- Co2FeSi (space group Fm-3m), (110) surface: RPBE adsorption energy of H by RPBE -0.57 eV, adsorption energy of OH by RPBE -0.09 eV, adsorption energy of H less that of OH by RPBE -0.48 eV
- Cs4TlPb2BiF12 (space group R-3): PBE0 formation energy -2.54 eV/atom
- NaInO2 (space group R-3m), spin-paired calculation: DFT (r2SCAN) density 5.71 g/cm³, cohesive energy 4.16 eV/atom
- Ba3SrGe2 (space group Pmc21): DFT (r2SCAN) density 4.73 g/cm³, energy above competing phases 2 meV/atom, cohesive energy 3.26 eV/atom
- Ti21N23 (space group P4/mmm): DFT (r2SCAN) bulk modulus 269 GPa
- SrIr2SiAs (space group P4/mmm): DFT (r2SCAN) formation energy -0.84 eV/atom
- orthorhombic PdS2 (space group Pbca): rev-vdW-DF2 computed band gap 0.00 eV [observed: band gap 0.7 eV]
- H4Si3O4 (space group P21): r²SCAN+rVV10 magnetic moment 0.00 μB/atom
- SbO(SO4)F (space group P21/c): r²SCAN+rVV10 electrons' distance to the next band at their edge 0.79 eV, holes' least distance to the next band, among the states near their edge 0.00 eV, hole mass in the lightest direction 3.47 mₑ, hole mass in the heaviest direction 12.2 mₑ, distance from the holes' edge to the other spin's 0.00 eV, holes' distance to the next band at their edge 0.14 eV
- Ba3PO2N2H (space group Pnma): hybrid DFT (HSE06) computed least direct gap 3.57 eV, computed band gap with spin-orbit coupling 3.53 eV
- Ni2In2Sn (space group P-3m1): DFT (r2SCAN) magnetic moment 0.00 μB/atom
- WMn4Ni8Cd8 (space group P4/m): DFT (r2SCAN) (remark: the magnetic order is undecided) magnetic moment 0.76 μB/atom
- Sc2Cr2GeO11 (space group R-3): r²SCAN+rVV10 formation energy -2.40 eV/atom
- Sr5Ta6O20 (space group P-1): r²SCAN+rVV10 mean surface energy of the equilibrium shape 1.03 J/m², share of the equilibrium shape on its main form of face 45 %, flatness of the equilibrium shape 2.11, elongation of the equilibrium shape 1.02, sphericity of the equilibrium shape 0.83, formation energy of a 5 nm particle -3.221 eV per atom
- AgTe (space group Pmmn), (101) surface: r²SCAN+D4 surface energy 0.29 J/m2
- Ta3Co2Pd2 (space group I4/mmm), (107) surface: DFT (r2SCAN) surface energy 2.53 J/m2
- Ta4SbSe (space group Cmmm): DFT (r2SCAN) formation energy -0.32 eV/atom
- Ta2CSb2 (space group P-3m1): DFT (r2SCAN) magnetic moment 0.00 μB/atom
- Cs5Cd4As2Te2I3 (space group P4/mmm), Vac_Te: the study of a defect (r²SCAN+rVV10, against HSE06's band edges) defect's formation energy in mid-gap, under the growth that favours it 0.88 eV
- Sc2ZrC2Bi2 (space group R3m): r²SCAN+D4 volume 20.1 Å³/atom
- Al31VTe18S30 (space group P1), (010) surface: DFT (r2SCAN) surface energy 0.38 J/m2
- KGd(CO3)2 (space group C2/c), (22-1) surface: DFT (r2SCAN) surface energy 0.48 J/m2
- Tl2Sc4N3 (space group P-3m1): DFT (r2SCAN) density 7.50 g/cm³, energy above competing phases 73 meV/atom, cohesive energy 5.32 eV/atom, states at Fermi level 0.39 per eV per atom
- HfZrSi2Se2 (space group P4mm): DFT (r2SCAN) formation energy -1.15 eV/atom